Simulation summary

In experiments on PbSe0.5Te0.5 (alloy, Fm-3m), the band gap is 0.3 eV (300 K, optical gap). Within HSE06, Pb2TeSe [Pmc21] is found to have a theoretical band gap E<sub>g</sub> of 0.80 eV.
Within PBEsol, In3GaP4 [Cm] (remark: without LO-TO splitting) is found to have a highest-frequency Γ mode without LO–TO splitting of 352 1/cm.
When K2S3 (Cmc21) is measured, a = 7.309, b = 9.914, c = 7.473 Å (diffraction, on the paper's own axes). When unstrained K2S3 (Cmc21) is measured, the density is 2.12 g/cm³ (directly measured, not X-ray density). Within PBEsol, K2S3 [Cmc21] (+1.5% biaxial strain in the (001) plane) is found to have a cell length a of 7.271 angstrom, a length of lattice vector b of 10.15 angstrom, a unit cell dimension c of 7.210 angstrom, a density of 2.176 g/cc, a mean NN distance of 2.512 angstrom and a d<sub>min</sub>(K–first shell) of 3.109 angstrom.
Within MACE-MPA-0 (machine-learned potential), monoclinic Al5 Co4 Nb1 Ti2 [Pm] is found to have a volume of 13.7 A^3/atom.
Within LDA, a two-dimensional (2D) nanosheet of I1 P1 W1 (ε<sub>biax</sub> = +1.5% in plane) (remark: doubtful) is found to have a D(E) averaged from about 0.2 eV below to about 0.2 eV above E<sub>F</sub> of 0.468 states/eV per atom.
Ce3Tl [Pm-3m] (+1% biaxial strain in the (001) plane) was studied in r2SCAN (remark: doubtful), where its E<sub>strained</sub> − E<sub>unstrained</sub> equals 0.512 meV/atom and its average in-plane stress (tensile positive) equals 0.695 GPa.
Within PBE, CdO [Fm-3m] is found to have a G<sub>H</sub> of 43.75 GPa, a modulus of elasticity (Hill average) of 117.8 GPa, an elastic stiffness constant C<sub>11</sub> of 179.4 GPa, an elastic stiffness constant C<sub>12</sub> of 101.1 GPa, an elastic stiffness constant C<sub>44</sub> of 47.10 GPa and a Voigt-Reuss-Hill Poisson ratio ν<sub>VRH</sub> of 0.346.
Within LDA, a two-dimensional (2D) nanosheet of Nb1 S1 Se1 is found to have a D(E) averaged from about 0.2 eV below to about 0.2 eV above E<sub>F</sub> of 0.919 states/eV per atom and an average in-plane Young's modulus Y<sub>2D</sub> of 92.41 N/m.
Within PBE, tetragonal Ba1 O2 S1 Sn1 [P4/mmm] is found to have a cell length a of 4.281 angstrom, a unit cell dimension c of 5.062 angstrom, a density of 5.729 g/cc, a mean NN distance of 2.396 angstrom, a d<sub>min</sub>(O–first shell) of 2.141 angstrom and a d<sub>max</sub> from O to its first coordination shell of 2.141 angstrom.
Measurements on unstrained MoN (P63mc) find a volume of 10.01 Å³/atom (diffraction). δ-MoN [P63mc] (-0.75% biaxial strain in the (0001) plane) was studied in PET-OMAD-S (machine-learned potential), where its volume equals 9.7 A^3/atom.
Within LDA, rhombohedral Ba6 Bi1 Na2 O12 Ta1 [R-3] is found to have a m<sub>e</sub>* of 0.83 m0.
As measured, ZrO2 (tetragonal, P42/nmc) has a refractive index of 2.05 (film, visible region, approximate). As measured, unstrained ZrO2 (tetragonal, P42/nmc) has an electronic permittivity of 4.9 (orientation average). tetragonal ZrO<sub>2</sub> (uniaxial [110] strain of +3%) was studied in PBE, where its orientationally averaged electronic relative permittivity ε<sub>r</sub>,∞ equals 5.544 and its static refractive index n(0) averaged over directions equals 2.355.